Simulation summary

crystal  symmetry  system  method  remark  result  measured
GdSb  -  (001) film, about 9 Å thick, with La for the outermost Gd  LDA  -  net moment 1.17 μB/atom  -
cubic GaMn$_3$  Fm$\bar{3}$m  -  PBE  not the ground state  density of states within about 0.2 eV of the Fermi level 1.233 states/eV per atom; mean Fermi velocity 1.499 10⁵ m/s; spin polarisation near the Fermi level 12.85 %; largest spin moment on one atom 1.145 μB  GaMn3 (I4/mmm): ordered moment = 2 μB (powder, for Mn, neutron diffraction)
orthorhombic tellurium trioxide  Pnma  -  RPBE  -  computed band gap 1.06 eV  TeO3 (VF3-type rhombohedral (phase I, beta-TeO3), R-3c): band gap = 3.25 eV (powder)
hexagonal NbSiC$_2$ (10$\bar{1}$0) surface  P6$_3$mc  8.2-Å-thick slab  r2SCAN  -  surface energy 1.58 J/m2  -